DFT results

Ru2Sr3O5Br2 (I4/mmm) | MACE-MPA-0 (machine-learned potential) | shear modulus (VRH average): 24.23 GPa | polycrystalline Young's modulus (Hill): 64.57 GPa | elastic stiffness coefficient c11: 119.6 GPa | elastic stiffness coefficient c12: 60.95 GPa | elastic stiffness coefficient c13: 39.96 GPa | elastic stiffness coefficient c33: 78.20 GPa
VN (Fm-3m) | DFT (LDA) | volume: 8.3 Å³ per atom [measured: volume = 8.79 Å³/atom (diffraction)]